DFT results

We ran HSE06 on Mg$_5$TiGa$_2$ (space group C222) and found that its mean atomic volume is 19.6 Å³ per atom. When CaMg$_2$NP (space group P4/mmm) is calculated with LDA, the mean atomic volume is 15.8 Å³ per atom. We ran PET-OMat-S (machine-learned potential) on KPt2Se3 (space group R-3m) and found that its mean atomic volume is 26.9 Å³ per atom. When A15 Cr$_3$Si (-2% (111) biaxial strain) is calculated with r²SCAN+rVV10, the mean atomic volume is 10.9 Å³ per atom. In experiments on unstrained Cr3Si (Pm-3n), the volume is 11.81 Å³/atom (diffraction).